## Al3Ga2BAs6 [Pm, monoclinic], Vac_Ga[0] (site 1 of 2), 24-atom cell
HSE06 results
remark: doubtful: the cell, or its vacuum, may be too small for this result
computed largest spacing between adjacent energy levels near the Fermi level: 1.396 eV

## magnesium boron nitride (Mg3BN3) [P4/mmm, tetragonal], Na_Mg (5-fold site), 1 in 24
HSE06 results
computed largest spacing between adjacent energy levels near the Fermi level: 1.185 eV
computed gap between the highest occupied and lowest unoccupied levels: 0.000 eV
max. atomic spin moment m_s: 0.234 μB

## Cd2OsC6N6 [P-31m, trigonal]
HSE06 results
computed largest spacing between adjacent energy levels near the Fermi level: 3.731 eV
computed gap between the highest occupied and lowest unoccupied levels: 3.731 eV

## ordered Mg0.25Cd0.75Te [P-43m, cubic], Sb_Te, 1 in 16
PBEsol results
computed largest spacing between adjacent energy levels near the Fermi level: 0.929 eV
computed gap between the highest occupied and lowest unoccupied levels: 0.000 eV

## orthorhombic CuGeO3 [Pmma], Al substituting for Cu, 1 in 8
r²SCAN0 results
remark: not the ground state; doubtful: the moment doesn't fit the electron count, so bands are partly filled on this k-mesh
computed largest spacing between adjacent energy levels near the Fermi level: 3.643 eV
computed gap between the highest occupied and lowest unoccupied levels: 0.000 eV
total magnetization of the cell: 6.25 μB
max. atomic spin moment m_s: 0.812 μB
observed: undoped CuGeO3 (Pmma): optical gap = 3.5 eV (roughly, at an unstated temperature, from the absorption edge)

## AgLiCl2 [P-4m2, tetragonal], Vac_Cl[0], 32-atom cell
HSE06 results
computed largest spacing between adjacent energy levels near the Fermi level: 1.969 eV
computed gap between the highest occupied and lowest unoccupied levels: 1.106 eV
total magnetization of the cell: 1 μB
max. atomic spin moment m_s: 0.145 μB

## Sn3HfS3Se5 [P3m1, trigonal]
HSE06+D3(BJ) results
computed largest spacing between adjacent energy levels near the Fermi level: 1.060 eV
computed gap between the highest occupied and lowest unoccupied levels: 1.060 eV

## Fe2SrBa3O9 [P-3m1, trigonal], Vac_O[0] (6-fold site), 45-atom cell
PBE0 results
remark: not the ground state
computed largest spacing between adjacent energy levels near the Fermi level: 2.103 eV
computed gap between the highest occupied and lowest unoccupied levels: 2.103 eV
total magnetization of the cell: 20 μB
max. atomic spin moment m_s: 3.186 μB

## Zr3Sn2Se8 [C2/m, monoclinic], Ge_Sn, 1 in 4
HSE06 results
computed largest spacing between adjacent energy levels near the Fermi level: 1.246 eV
computed gap between the highest occupied and lowest unoccupied levels: 1.246 eV

## skippenite (Bi2Se2Te) [R-3m], P substituting for Se, 1 in 14
HSEsol results
remark: doubtful: the k-mesh, or the interpolation on it, may be too coarse
computed largest spacing between adjacent energy levels near the Fermi level: 0.781 eV
total magnetization of the cell: 1 μB
observed: undoped Bi2Se2Te (alloy, R-3m): band gap = 0.25 eV (ARPES at 10-80 K)

## GaIn7Se6S2 [Pm, monoclinic], Cl_S (site 2 of 2), 1 in 4
HSE06+D3(BJ) results
computed largest spacing between adjacent energy levels near the Fermi level: 1.053 eV
computed gap between the highest occupied and lowest unoccupied levels: 0.000 eV

## VHfO4 [C2/m, monoclinic], Al_V, 1 in 6
B3LYP results
computed largest spacing between adjacent energy levels near the Fermi level: 2.723 eV
computed gap between the highest occupied and lowest unoccupied levels: 2.723 eV
total magnetization of the cell: 4 μB
max. atomic spin moment m_s: 0.782 μB

## AlHg2LiSe4 [I-4, tetragonal]
HSE06 results
computed largest spacing between adjacent energy levels near the Fermi level: 1.921 eV
computed gap between the highest occupied and lowest unoccupied levels: 1.921 eV

## stannite copper cadmium tin selenide
PBE0 results
remark: doubtful
computed largest spacing between adjacent energy levels near the Fermi level: 1.308 eV
observed: band gap = 0.96 eV

## Y2I3 [C2/m, monoclinic], La_Y (9-fold site), 1 in 12
HISS results
computed largest spacing between adjacent energy levels near the Fermi level: 0.940 eV
computed gap between the highest occupied and lowest unoccupied levels: 0.940 eV

## germanium phosphide (GeP), two-dimensional (2D) nanosheet
HSE06 results
computed largest spacing between adjacent energy levels near the Fermi level: 2.140 eV
computed gap between the highest occupied and lowest unoccupied levels: 2.140 eV